Task: estimate the r2SCAN+U result for V2TiO4 [Imma].
Answer: elastic shear modulus 80 GPa and Young modulus 199 GPa

Q: What does DFT (r2SCAN) give for Zr3Ge2 [P4/mbm]?
A: The incompressibility is 131 GPa.

Q: What does r2SCAN+rVV10 give for KLiZnS2 [I-4m2]?
A: The atomic volume is 20.1 Å³ per atom.

In experiments on BaZnOS (Cmcm), the volume is 19.47 Å³/atom (240 K, diffraction).
Q: What does hybrid DFT (HSE06) give for BaZnOS [Cmcm]?
A: The atomic volume is 19.6 Å³ per atom.

Task: estimate the anisotropic Eliashberg theory in r2SCAN result for Nb3TiC4 [Cmmm].
Answer: anisotropic Eliashberg T_c (r2SCAN, with any spin-orbit correction) 11.3 K

Q: What does the Boltzmann equation for a metal (on r2SCAN's electron-phonon coupling, with PBEsol's spin-orbit correction) give for Al2Ta [Pnma]?
A: The electron λ_mfp (300 K, r2SCAN, any SOC correction applied) is 6.7 nm, the phonon-limited electrical resistivity at 300 K is 28.31 μΩ-cm, the line resistivity at 8 nm linewidth and 300 K (square cross-section, r2SCAN with any spin-orbit coupling correction) is 41.4 μΩ-cm, the electron Drude lifetime τ_D at T = 300 K from r2SCAN, with spin–orbit correction if any is 12.0 fs, the resistivity along the most resistive direction divided by that along the least resistive (r²SCAN, any spin-orbit correction included) is 1.82 and the phonon-limited resistivity at 300 K along the most conductive direction (r2SCAN, with any spin-orbit correction) is 23.01 μΩ-cm.

Q: What does DFT (r2SCAN) give for In4Pt4Ba3 [I-43m]?
A: The elastic shear modulus is 14 GPa and the Young modulus is 38 GPa.

Q: What does Boltzmann equation in the hybrid HSE06, with S's mass set to 79 give for Mg3Se2S [P-3m1] (temperature: 300, mass of: S, mass: 79.0)?
A: The average lattice thermal conductivity at 300 K from the Boltzmann transport equation (HSE06, mass of one element changed) is 5.57 W/m·K, the phonon thermal conductivity κ_ph in the best heat-conducting direction at 300 K from HSE06 Boltzmann transport, with the mass of one atomic species altered is 6.18 W/m·K, the lowest directional κ_L at 300 K from the HSE06 phonon Boltzmann transport equation with one element's mass modified is 5.27 W/m·K, the lattice thermal conductivity anisotropy ratio κ_max/κ_min at 300 K (BTE, HSE06, one element's mass changed) is 1.17, the average isotopically pure lattice thermal conductivity at 300 K (BTE, HSE06, atomic mass of one element changed) is 5.68 W/m·K and the HSE06-BTE average phonon linewidth normalized by frequency at 300 K with mass substitution on one element is 3.62 %.

Task: estimate the hybrid DFT (HSE06) result for ZnMgSeS [P3m1].
Answer: atomic volume 23.0 Å³ per atom

Task: estimate the HSE06 with independent particles, at long wavelengths result for ZrMnO3 [R3c].
Answer: long-wavelength birefringence in the independent-particle approximation with HSE06 bands 0.045 and static refractive index (HSE06, independent-particle approximation) 2.02

Task: estimate the r2SCAN+U result for double perovskite WFeCa2O6 [P21/c].
Answer: ΔH_f -2.68 eV/atom

Task: estimate the hybrid DFT (HSE06) result for BiSr4O7 [P21].
Answer: Λ_50 at 300 K (phonon BTE, HSE06) 20.5 nm and 4ph share of the total scattering rate of heat-carrying phonons at 300 K (HSE06 phonon BTE) 6.0 %

Q: What does G0W0 from r2SCAN give for ScLi3As2 [P-3m1] (remark: a lower bound)?
A: The inelastic lifetime τ of 2 eV holes in the G0W0 approximation is 32.9 fs and the inelastic mean free path (IMFP) of 2 eV holes from G₀W₀ is 14.8 nm.

Q: What does DFT (r2SCAN) give for the Sc4O4TeS2 (100) surface [Amm2]?
A: The ionization potential is 3.90 eV.

Q: What does Boltzmann equation in r2SCAN+rVV10 give for ZnGeAsP [I212121]?
A: The coherence fraction κ_C/(κ_P + κ_C) at 300 K in vdW-corrected r2SCAN is 0.42 %, the κ_ph anisotropy ratio (max/min, 300 K, r2SCAN-BTE) is 1.09, the lattice thermal conductivity along the least conductive direction at 300 K (BTE, r2SCAN) is 22.35 W/m·K, the mean fractional phonon linewidth ⟨Γ/ω⟩ at T = 300 K from vdW-corrected r²SCAN is 0.7 % and the Tr(κ_L)/3 at 300 K from DFT (r2SCAN) and the Boltzmann transport equation is 23.21 W/m·K.

Task: estimate the DFT (r2SCAN) result for the (11-1) surface of Na2Pd2Sb [C2/c].
Answer: E_vac − E_F 3.53 eV